formula, symmetry, method, atomic volume [A^3/atom], measured
hcp Mg, P63/mmc, AM05, 22.6, volume 23.79 Å³/atom (diffraction)